At the PW91 level, Ru2WZr3Si3 [Amm2, No. 38] shows a computed band gap of 0.00 eV.
At the DFT-PBE level, rutile VO2 [P4_2/mnm, No. 136] shows an electronic density of states near the Fermi level (within about 0.2 eV) of 0.490 states/eV per atom, a spin polarisation of the electronic states near the Fermi level of 93.15 % and a maximum site-projected spin moment of 0.923 Bohr magnetons.
According to DFT-PBE, TiTa2C3 [P-3m1, No. 164] (-2.25% (11-20) biaxial strain) has a mean atomic volume of 10.6 Å³ per atom.
At the GW (G0W0@LDA) level, B1 ZnO (+0.8% (001) biaxial strain) shows a computed minimum direct band gap of 3.713 eV. In the lab, unstrained ZnO (hexagonal, P63mc) shows a band gap of 3.3 eV.
According to DFT-PBE, a sheet of VOBr (+1% uniaxial strain along a shortest lattice vector) has a computed band gap of 0.00 eV.
At the DFT-PBEsol level, BaAs2 [P6/mmm, No. 191] shows a mean atomic volume of 27.6 Å³ per atom. Experiment gives BaAs2 (Pc) a volume of 28.99 Å³/atom (diffraction).
At the PET-OMAD-S (machine-learned potential) level, MgGeN2 [R3m, No. 160] (remark: without LO-TO splitting) shows a highest Γ-point phonon frequency of 811 cm-1.
At the WC level, a freestanding sheet of ordered WSe1.5Te0.5 shows a hole effective mass (harmonic mean over directions) of 0.460 mₑ.
At the PET-OMat-S (machine-learned potential) level, Co3Ru [C2/m, No. 12] shows a bulk modulus B0 of 144 GPa.
According to LAK, SnTiBa2O6 [P4/mmm, No. 123] has a computed band gap of 2.41 eV.
At the DFT-PBEsol level, Cd5ZnP2BiAs [Amm2, No. 38] (-1.5% (001) biaxial strain) shows a cell length a of 6.611 Å, a unit-cell parameter b of 8.468 Å, a c lattice constant of 8.533 Å, a volumetric mass density of 6.767 g/cm3, a ⟨dNN⟩ of 2.516 Å and a minimum first-shell coordination distance d_min of Cd of 2.546 Å.
According to DFT-PBE, BiAlSc2O6 [R3, No. 146] has a ΔHf of -2.70 eV per atom.